At the r²SCAN on r²SCAN+rVV10 geometries level, a surface Ru atom (bonded to 9 Ru, and to O of the adsorbate; 1.2 Å below the adsorbate-free surface's top heavy atom; one of 3 alike) beside reacted MeSO3H (split into CH3O3S (on Ru) and H (on O)) on O-precovered Ru(0001) (0.25 ML, hcp sites, 2×2) (adsorbed at an areal density of 0.99/nm²) (remark: other products may be lower) shows a Bader atomic charge q(Ru) in the electronic ground state of 0.15 e, a Bader charge on core-ionised Ru, counting the hole's positive charge of -0.15 e and a CLS_max − CLS_min for Ru 3d5/2 over like atoms (initial state) of 0.18 eV.

At the r²SCAN+rVV10//rev-vdW-DF2 level, the dissociation of adsorbed Ta(NH3)Cl2 to adsorbed TaCl2 and NH3 on N-terminated ε-TaN(10-11) (remark: the same calculation in rev-vdW-DF2 missed its lab check; the barrier may be too low, as DFT didn't follow the whole path) shows a forward activation barrier from the adsorbed reactant of 0.42 eV.

According to RPBE, Au1 Li2 Sn1 (F-43m) has an a of 6.613 angstrom. In the lab, it shows a = 6.438 Å (diffraction).

At the r²SCAN + Boltzmann transport with a constant mean free path level, Cu5 K2 Te5 (Cmcm) (r2SCAN-relaxed structure, a < b < c) (remark: not checked against measurements; without dispersion, so weakly bound layers or chains may lie too far apart) shows a [ρ(B) − ρ(0)]/ρ(0) (orbital, B ⊥ J, mean of three axes, Bλ = 100 T nm) of 3.3 %, a [ρ(B) − ρ(0)]/ρ(0) (orbital, B ⊥ J, mean of three axes, Bλ = 1000 T nm) of 56 %, an orbital LMR at B × MFP = 100 T nm (mean of three axes) of 2.0 % and an orbital LMR at B × MFP = 1000 T nm (mean of three axes) of 9.9 %.

According to PBE0-D3(BJ)/SMD//B3LYP-D4, the aqueous cleavage of the Si-Si bond of SiH(NH2)2-SiH3 (a cluster model of silicon-rich nitride) by OH⁻ (3 additional explicit water molecules, 1 M etchant, associative mechanism) (remark: this method missed its lab check) has a ΔG of the reactant complex vs. separated reactants (25 °C) of 29.9 kJ mol⁻¹, a ΔG‡(TS1) vs. separated reactants (Si–O formation, 25 °C) of 46.0 kJ mol⁻¹, a relative Gibbs energy of intermediate 1 (adduct, 25 °C, separated reactants = 0) of 19.4 kJ mol⁻¹, a free energy of the Si–Si cleavage transition state TS2 at 25 °C relative to the reactants at infinite separation of 28.8 kJ mol⁻¹, a relative Gibbs energy ΔG of INT2 (bond cleaved, incoming group bound to the central atom, 25 °C, separated reactants as zero) of -8.5 kJ mol⁻¹ and a Gibbs energy ΔG of transition state 3 (hydrogen transfer step) with respect to infinitely separated reactants at 25 °C of -2.0 kJ mol⁻¹.

At the r2SCAN level, a-InGaZnO4 (cooled at 3 K/ps) with interstitial H (charge +1, H bonded to an O whose Ga neighbours lie at 1.85 and 2.14 Å, next O at 1.79 Å from the H) (remark: a learned potential made the glass; this method's wavenumbers just missed their lab check) shows an O-H stretching mode frequency (harmonic) of 3205 cm-1, a r(O–H) of 0.992 angstrom and a Q_B(H) of 0.62 e.

At the BEEF-vdW on rescaled rev-vdW-DF2 geometries level, one Pt-for-Si substitution 4.1 Å deep in NbSi2(10-12) with Si termination (remark: the same calculation in rev-vdW-DF2 missed its lab check on pure metals) shows a reaction energy ΔE for host + Pt(s) → Pt-substituted host + Si(s) of 1.21 eV.

At the PBE0-D3(BJ)//ωB97X-D3(BJ) level, the gas-phase ion-pair formation e⁻ + InEt(hmds) → InEt⁺ + hmds⁻ + e⁻ (hmds: bis(trimethylsilyl)amido) (remark: not checked against measurements) shows a thermochemical onset at 0 K of 6.47 eV.

According to rev-vdW-DF2, PH2/θ-CuAl2(001) (Al-terminated) has a shortest P–Al bond length between adsorbate and surface of 2.41 angstrom and a phosphorus–hydrogen bond length in the adsorbate of 1.43 angstrom.

According to r²SCAN-D4//ωB97X-D3(BJ), the gas-phase dissociative ionization e⁻ + Ti(NH2)(NMe2) → Ti(NH2) + NMe2⁺ + 2 e⁻ (remark: not checked against measurements; a structure keeps a stray imaginary mode; a ground state's spin is unsure; the ion is taken intact, though it has a lower isomer) has a thermochemical onset at 0 K of 12.10 eV.

According to PBEsol, layered hexagonal (held flat) Al0.75Sc0.25N with P on 8.33% of the anion sites (stress-free, Al36Sc12P4N44 SQS supercell, one configuration) (remark: not checked against measurements) has a total energy difference with respect to the wurtzite phase of 172.5 meV per formula unit.

According to HSE06-D3//r²SCAN+rVV10, H2Se(ads) on surface-fluorinated monoclinic-phase HfO2(-111) with 18.3 F per 100 Å² (molecularly adsorbed at 0.76 per nm²) (remark: not checked against measurements; the surface is metastable, as it has a lower form; a bond of the surface opens) has a binding energy to the surface (negative if bound) of -0.73 eV.